Crystal, Symmetry, System, Functional, Remark, Result, measured
H5NCl2, Imm2, +3.6% shear strain between [010] and [001], rev-vdW-DF2, -, calculated minimum direct band gap 5.300 eV, -
CdCrRh4Ga2, P4/mmm, -, DFT (PBEsol), -, K_0 204 GPa, -
Ta₂Nb₄As₃Bi₃, "Cm, monoclinic", +3% (100) biaxial strain, PET-OMat-S (machine-learned potential), -, cell volume per atom 21.2 Å^3/atom, -
TiMnRhGe, "F4̄3m, cubic", -, DFT-LDA, -, lowest optical-branch frequency at the BZ center (negative for an imaginary mode) 221.8 cm^-1, -
Sr₃Fe₂O₄I₂, "I4/mmm, tetragonal", -, SCAN+rVV10, -, total magnetic moment per atom 0.70 μB per atom, -
Al₄GaNP₄, "Imm2, orthorhombic", -2% strain applied along the [001] axis, DFT (PBEsol), -, hole effective mass (harmonic mean over directions) 0.455 mₑ; E(ε) − E(0) 1.855 meV per atom; axial stress under uniaxial loading (tensile positive) -1.572 GPa, -
C₇H₈Se, "P2₁, monoclinic", -, r2SCAN+D3(BJ), -, average electron effective mass 1.59 mₑ, -
NbAl₄, "I4/m, tetragonal", -, optB88-vdW, -, cell volume per atom 16.5 Å^3/atom, -
In3GaTe4, -, "sheet, +1.5% uniaxial strain along a shortest lattice vector, other dimensions held", DFT-LDA, -, hole effective mass (harmonic mean over directions) 2.511 mₑ, -
NiGe2, Cmce, +2% biaxial strain in the (010) plane, DFT (r2SCAN), -, length of lattice vector a 11.05 Å; unit cell dimension b 5.661 Å; lattice constant c 5.838 Å; crystallographic density D_x 7.419 g/cc; average distance from each atom to its closest neighbor 2.504 Å; shortest bond length from Ge to its first coordination sphere 2.502 Å, "NiGe2 (Cmce): a = 10.83, b = 5.763, c = 5.762 Å (on the paper's own axes)"
NiFe, "Pm3̄m, cubic", -, MACE-MPA-0 (machine-learned potential), without LO-TO splitting, highest-frequency Γ mode without LO–TO splitting 199 cm^-1, -
CoAlPb, "Pnma, orthorhombic", -, DFT (r2SCAN), -, crystallographic density D_x 9.274 g/cc; average distance from each atom to its closest neighbor 2.523 Å; length of lattice vector a 8.211 Å; unit cell dimension b 4.258 Å; lattice constant c 6.004 Å; mean distance between the lead site and the 10 closest atoms 2.879 Å, -